DFT results

Crystal  Symmetry  Method  Average volume per atom [A^3/atom]  measured
SbSBr  Pnma  PET-OMAD-S+D3(BJ) (machine-learned potential)  24.0  volume 26.01 Å³/atom (diffraction)